Relaxed structures from a DFT study of Sr on Nb's site in LiNbO3 (R3c)

They can include metastable forms and reference structures, such as a clean host or a free molecule. Learned potentials proposed many of the starting structures, and made any amorphous part.

A periodic cell (Li16Nb15O48Sr, charge -2, net moment 1 μB), relaxed in DD-RSH-CAM with forces of up to 0.12 eV/Å left:
80
Lattice="-5.1376 -8.8986 0 -10.2753 0 0 -5.1376 -2.9662 -9.2559" pbc="T T T"
Li -17.963 -7.405 -9.254
Li -10.267 -11.827 -9.165
Nb -12.906 -10.38 -8.579
Nb -17.926 -10.348 -8.576
Nb -15.406 -5.954 -8.533
Nb -10.276 -5.926 -8.532
O -9.299 -10.437 -7.862
O -14.657 -4.513 -7.791
O -6.857 -2.834 -7.84
O -14.512 -10.588 -7.676
O -17.321 -8.846 -7.667
O -12.247 -8.841 -7.706
O -9.266 -7.243 -7.674
O -9.636 -4.419 -7.669
O -11.812 -2.782 -7.665
O -14.411 -7.275 -7.649
O -11.884 -6.166 -7.643
O -6.765 -6.173 -7.639
Li -10.286 -8.891 -7.068
Li -15.436 -8.924 -6.963
Li -7.659 -4.46 -6.94
Li -12.83 -4.411 -6.923
Nb -12.877 -7.431 -6.247
Nb -7.757 -7.432 -6.207
Nb -10.264 -3 -6.213
Sr -5.133 -2.919 -6.167
O -11.234 -9.879 -5.355
O -8.729 -8.787 -5.366
O -13.458 -5.934 -5.357
O -8.62 -3.164 -5.363
O -16.009 -10.368 -5.319
O -13.896 -8.703 -5.345
O -16.399 -7.677 -5.309
O -11.241 -7.659 -5.322
O -8.463 -6.016 -5.309
O -6.362 -4.618 -5.263
O -11.124 -4.344 -5.331
O -13.353 -3.228 -5.253
Li -12.997 -10.36 -4.603
Li -15.43 -5.982 -4.627
Li -10.279 -5.917 -4.556
Li -12.782 -1.488 -4.646
Nb -15.434 -8.895 -3.92
Nb -7.616 -4.469 -3.937
Nb -12.846 -4.376 -3.921
Nb -10.266 -8.862 -3.836
O -11.771 -5.785 -3.075
O -4.209 -4.661 -3.067
O -7.037 -2.899 -3.083
O -4.169 -1.371 -3.106
O -6.775 -9.161 -3.039
O -14.814 -7.377 -3.05
O -9.589 -7.365 -3.037
O -9.352 -4.692 -3.04
O -9.242 -1.278 -3.047
O -11.856 -9.067 -2.904
O -6.735 -5.757 -2.905
O -12.166 -2.966 -2.894
Li -7.722 -7.385 -2.268
Li -12.791 -7.349 -2.317
Li -10.217 -3.009 -2.335
Li -5.137 -2.985 -2.275
Nb -10.289 -5.859 -1.677
Nb -5.129 -5.936 -1.595
Nb -7.711 -1.487 -1.594
Nb -2.542 -1.498 -1.583
O -8.379 -8.85 -0.814
O -11.279 -7.208 -0.766
O -8.663 -6.161 -0.76
O -13.735 -6.125 -0.801
O -8.712 -2.827 -0.785
O -13.453 -8.895 -0.719
O -6.122 -7.22 -0.727
O -10.903 -4.389 -0.729
O -5.727 -4.407 -0.709
O -3.586 -2.767 -0.71
O -11.239 -1.68 -0.676
O -6.088 -1.738 -0.697
Li -10.305 -8.863 -0.024
Li -7.699 -4.507 -0.045

A periodic cell (Li16Nb15O48Sr, net moment 1 μB), relaxed in HSE06 with forces of up to 0.12 eV/Å left:
80
Lattice="-5.1376 -8.8986 0 -10.2753 0 0 -5.1376 -2.9662 -9.2559" pbc="T T T"
Li -12.822 -7.441 -9.217
Li -10.294 -2.964 -9.216
Li -5.221 -3.043 -9.161
Nb -18.054 -10.481 -8.573
Nb -15.362 -5.998 -8.614
Nb -12.867 -10.363 -8.529
Nb -10.276 -5.94 -8.521
O -6.777 -6.216 -7.784
O -14.671 -4.518 -7.84
O -6.858 -2.884 -7.822
O -9.34 -10.458 -7.707
O -17.261 -8.902 -7.676
O -14.393 -7.3 -7.691
O -11.932 -6.157 -7.685
O -11.863 -2.808 -7.652
O -14.519 -10.598 -7.64
O -12.215 -8.861 -7.624
O -9.264 -7.201 -7.601
O -9.669 -4.403 -7.637
Li -7.744 -4.545 -7.276
Li -12.839 -4.473 -7.012
Li -15.295 -8.928 -6.949
Li -10.339 -8.935 -6.881
Nb -7.57 -7.607 -6.424
Nb -12.848 -7.354 -6.208
Nb -10.249 -2.943 -6.21
Sr -5.248 -3.13 -6.085
O -7.929 -5.705 -5.469
O -16.309 -7.667 -5.368
O -13.56 -5.826 -5.392
O -6.703 -4.945 -5.435
O -16.023 -10.326 -5.326
O -11.043 -9.987 -5.265
O -13.848 -8.686 -5.322
O -8.685 -8.59 -5.341
O -11.244 -7.448 -5.31
O -11.306 -4.26 -5.321
O -13.3 -3.07 -5.328
O -8.657 -3.141 -5.284
Li -12.863 -10.258 -4.625
Li -7.631 -10.259 -4.554
Li -15.411 -6.092 -4.578
Li -10.466 -5.945 -4.442
Nb -15.397 -8.894 -3.911
Nb -10.344 -8.925 -3.939
Nb -12.848 -4.44 -3.846
Nb -7.782 -4.391 -3.751
O -4.317 -4.577 -3.171
O -6.775 -9.13 -3.059
O -9.648 -7.255 -3.083
O -9.456 -4.623 -3.074
O -6.982 -2.863 -3.069
O -4.117 -1.314 -3.089
O -14.83 -7.318 -3.049
O -11.895 -5.803 -3.024
O -9.244 -1.285 -3.039
O -11.921 -9.036 -2.912
O -6.814 -5.719 -2.898
O -12.213 -2.985 -2.902
Li -12.87 -7.385 -2.311
Li -7.782 -7.419 -2.347
Li -10.332 -2.988 -2.251
Li -5.098 -2.935 -2.241
Nb -10.277 -6.032 -1.605
Nb -5.157 -5.939 -1.575
Nb -7.693 -1.46 -1.595
Nb -2.587 -1.44 -1.593
O -8.398 -8.816 -0.782
O -13.76 -6.109 -0.771
O -10.894 -4.429 -0.802
O -8.689 -2.848 -0.832
O -13.533 -8.859 -0.699
O -11.284 -7.285 -0.713
O -6.125 -7.223 -0.696
O -8.639 -6.143 -0.712
O -5.748 -4.385 -0.706
O -3.611 -2.756 -0.707
O -11.232 -1.687 -0.748
O -6.094 -1.684 -0.686
Li -12.776 -4.388 -0.176

A periodic cell (Li16Nb15O48Sr, net moment 1 μB), relaxed in DD-RSH-CAM with forces of up to 0.16 eV/Å left:
80
Lattice="-5.1376 -8.8986 0 -10.2753 0 0 -5.1376 -2.9662 -9.2559" pbc="T T T"
Li -12.82 -7.443 -9.217
Li -10.301 -2.963 -9.218
Li -5.22 -3.049 -9.179
Nb -18.043 -10.473 -8.576
Nb -15.36 -6.006 -8.619
Nb -12.882 -10.363 -8.535
Nb -10.274 -5.94 -8.518
O -14.68 -4.529 -7.856
O -6.867 -2.881 -7.851
O -6.761 -6.222 -7.778
O -9.326 -10.461 -7.729
O -17.28 -8.895 -7.667
O -14.388 -7.289 -7.691
O -11.916 -6.17 -7.674
O -14.508 -10.612 -7.632
O -12.233 -8.875 -7.618
O -9.253 -7.18 -7.602
O -9.682 -4.409 -7.632
O -11.859 -2.788 -7.647
Li -7.744 -4.546 -7.28
Li -15.292 -8.93 -6.954
Li -12.838 -4.463 -7.004
Li -10.341 -8.938 -6.881
Nb -7.566 -7.601 -6.42
Nb -12.85 -7.357 -6.208
Nb -10.253 -2.954 -6.197
Sr -5.272 -3.116 -6.137
O -7.913 -5.7 -5.463
O -16.317 -7.676 -5.367
O -13.54 -5.836 -5.383
O -6.706 -4.937 -5.429
O -16.01 -10.335 -5.32
O -13.852 -8.672 -5.318
O -8.686 -8.563 -5.343
O -11.263 -7.462 -5.297
O -11.306 -4.244 -5.316
O -8.667 -3.154 -5.275
O -13.347 -3.063 -5.33
O -11.024 -9.988 -5.25
Li -12.861 -10.252 -4.628
Li -7.627 -10.254 -4.557
Li -15.405 -6.098 -4.583
Li -10.476 -5.955 -4.44
Nb -15.398 -8.897 -3.912
Nb -10.343 -8.926 -3.932
Nb -12.835 -4.447 -3.847
Nb -7.78 -4.392 -3.753
O -4.288 -4.592 -3.167
O -6.761 -9.145 -3.057
O -9.666 -7.256 -3.071
O -9.44 -4.643 -3.067
O -7.007 -2.869 -3.062
O -4.111 -1.29 -3.081
O -14.851 -7.325 -3.049
O -11.886 -5.793 -3.02
O -9.235 -1.26 -3.033
O -11.903 -9.051 -2.902
O -6.803 -5.699 -2.898
O -12.232 -2.987 -2.911
Li -7.782 -7.416 -2.358
Li -12.865 -7.389 -2.322
Li -10.333 -2.99 -2.262
Li -5.098 -2.936 -2.246
Nb -10.274 -6.029 -1.602
Nb -5.158 -5.938 -1.573
Nb -7.691 -1.464 -1.591
Nb -2.591 -1.439 -1.594
O -8.389 -8.819 -0.787
O -13.767 -6.123 -0.779
O -10.882 -4.431 -0.803
O -8.699 -2.835 -0.834
O -11.25 -1.708 -0.75
O -13.503 -8.863 -0.693
O -11.288 -7.263 -0.71
O -6.135 -7.2 -0.697
O -8.652 -6.157 -0.708
O -5.726 -4.391 -0.698
O -3.617 -2.736 -0.705
O -6.108 -1.703 -0.681
Li -12.775 -4.383 -0.183

A periodic cell (Li16Nb15O48Sr, charge +3), relaxed in r2SCAN with forces of up to 0.22 eV/Å left:
80
Lattice="-5.1376 -8.8986 0 -10.2753 0 0 -5.1376 -2.9662 -9.2559" pbc="T T T"
Li -5.15 -2.966 -9.108
Nb -18.035 -10.437 -8.606
Nb -12.781 -10.384 -8.606
Nb -15.447 -5.868 -8.606
Nb -10.281 -5.925 -8.487
O -12.219 -8.811 -7.752
O -6.82 -6.167 -7.751
O -14.552 -10.492 -7.69
O -9.356 -10.446 -7.7
O -17.236 -8.848 -7.693
O -14.478 -7.347 -7.685
O -14.664 -4.472 -7.707
O -6.832 -2.865 -7.705
O -11.812 -2.812 -7.748
O -9.282 -7.247 -7.538
O -11.928 -6.148 -7.547
O -9.645 -4.404 -7.537
Li -10.326 -8.861 -7.133
Li -7.719 -4.497 -7.137
Li -12.803 -4.432 -7.139
Li -15.423 -8.898 -6.961
Nb -7.606 -7.625 -6.361
Nb -13.092 -7.402 -6.355
Nb -10.156 -2.758 -6.355
Sr -5.144 -2.963 -5.966
O -11.249 -8.092 -5.461
O -7.928 -5.68 -5.464
O -11.672 -4.026 -5.462
O -11.211 -9.578 -5.421
O -6.658 -4.907 -5.426
O -12.977 -3.313 -5.422
O -16.102 -10.282 -5.345
O -13.889 -8.793 -5.347
O -8.655 -8.745 -5.288
O -16.288 -7.626 -5.338
O -13.546 -5.936 -5.291
O -8.658 -3.106 -5.288
Li -17.845 -10.349 -4.532
Li -12.952 -10.269 -4.531
Li -5.197 -6.071 -4.537
Li -10.293 -5.926 -4.364
Nb -15.42 -8.893 -3.886
Nb -10.186 -8.895 -3.741
Nb -12.901 -4.532 -3.738
Nb -7.766 -4.364 -3.744
O -9.513 -7.25 -3.135
O -11.815 -5.939 -3.132
O -9.525 -4.602 -3.134
O -4.417 -4.576 -3.141
O -6.911 -2.794 -3.134
O -4.119 -1.528 -3.143
O -6.837 -9.147 -3.044
O -14.785 -7.315 -3.04
O -9.234 -1.34 -3.038
O -11.853 -9.022 -2.891
O -6.824 -5.744 -2.89
O -12.179 -3.031 -2.886
Li -12.853 -7.429 -2.306
Li -7.704 -7.404 -2.312
Li -10.298 -2.959 -2.308
Li -5.146 -2.967 -2.166
Nb -10.286 -5.932 -1.558
Nb -5.147 -5.923 -1.578
Nb -7.712 -1.485 -1.582
Nb -2.584 -1.479 -1.576
O -8.478 -8.839 -0.792
O -11.27 -7.304 -0.766
O -8.602 -6.101 -0.769
O -13.708 -6.048 -0.791
O -10.977 -4.387 -0.771
O -8.677 -2.908 -0.795
O -13.571 -8.842 -0.721
O -6.119 -7.324 -0.726
O -5.793 -4.393 -0.661
O -3.593 -2.815 -0.666
O -6.063 -1.692 -0.655
O -11.168 -1.625 -0.719
Li -10.345 -8.884 -0.034
Li -7.693 -4.502 -0.038
Li -12.813 -4.404 -0.041

A periodic cell (Li16Nb15O48Sr, charge -1), relaxed in DD-RSH-CAM with forces of up to 0.13 eV/Å left:
80
Lattice="-5.1376 -8.8986 0 -10.2753 0 0 -5.1376 -2.9662 -9.2559" pbc="T T T"
Li -15.455 -11.838 -9.253
Li -10.266 -11.747 -9.153
Li -7.696 -7.425 -9.213
Nb -12.925 -10.392 -8.606
Nb -17.921 -10.347 -8.573
Nb -15.479 -5.84 -8.568
Nb -10.273 -5.917 -8.511
O -9.309 -10.434 -7.882
O -12.287 -8.82 -7.78
O -6.848 -2.809 -7.834
O -14.526 -10.587 -7.692
O -17.345 -8.834 -7.652
O -14.486 -7.283 -7.657
O -9.264 -7.242 -7.658
O -14.677 -4.506 -7.717
O -9.632 -4.411 -7.658
O -11.82 -2.771 -7.653
O -11.861 -6.187 -7.594
O -6.769 -6.145 -7.633
Li -10.34 -8.855 -7.305
Li -15.518 -8.972 -6.952
Li -12.841 -4.359 -6.892
Li -7.642 -4.442 -6.911
Nb -13.078 -7.434 -6.416
Nb -7.765 -7.438 -6.182
Nb -10.242 -2.984 -6.21
Sr -5.178 -2.774 -6.11
O -11.217 -9.516 -5.443
O -13.916 -8.721 -5.373
O -11.273 -8.085 -5.447
O -8.601 -3.133 -5.362
O -16.012 -10.357 -5.324
O -8.688 -8.792 -5.29
O -16.398 -7.66 -5.308
O -13.372 -5.983 -5.349
O -8.453 -5.999 -5.297
O -6.344 -4.575 -5.27
O -11.115 -4.317 -5.319
O -13.383 -3.254 -5.25
Li -13 -10.3 -4.56
Li -5.168 -5.957 -4.612
Li -12.728 -1.523 -4.643
Li -10.175 -5.733 -4.442
Nb -15.428 -8.887 -3.916
Nb -12.825 -4.377 -3.92
Nb -7.585 -4.445 -3.934
Nb -10.178 -8.884 -3.759
O -14.802 -7.373 -3.051
O -11.727 -5.799 -3.095
O -4.184 -4.675 -3.063
O -7.005 -2.867 -3.087
O -6.76 -9.16 -3.031
O -9.564 -7.351 -3.044
O -9.328 -4.665 -3.028
O -4.126 -1.421 -3.05
O -9.22 -1.265 -3.047
O -11.808 -9.078 -2.916
O -6.71 -5.736 -2.914
O -12.145 -2.958 -2.894
Li -10.188 -2.99 -2.382
Li -12.768 -7.36 -2.328
Li -7.687 -7.351 -2.265
Li -5.136 -3.018 -2.241
Nb -5.102 -5.936 -1.601
Nb -10.304 -5.833 -1.65
Nb -7.7 -1.489 -1.582
Nb -2.551 -1.508 -1.585
O -8.375 -8.857 -0.816
O -11.272 -7.2 -0.754
O -8.66 -6.162 -0.793
O -13.722 -6.12 -0.796
O -8.696 -2.814 -0.761
O -13.432 -8.883 -0.723
O -6.117 -7.21 -0.738
O -10.915 -4.378 -0.715
O -5.702 -4.401 -0.704
O -3.55 -2.765 -0.679
O -11.206 -1.659 -0.667
O -6.076 -1.744 -0.679
Li -7.677 -4.538 -0.196
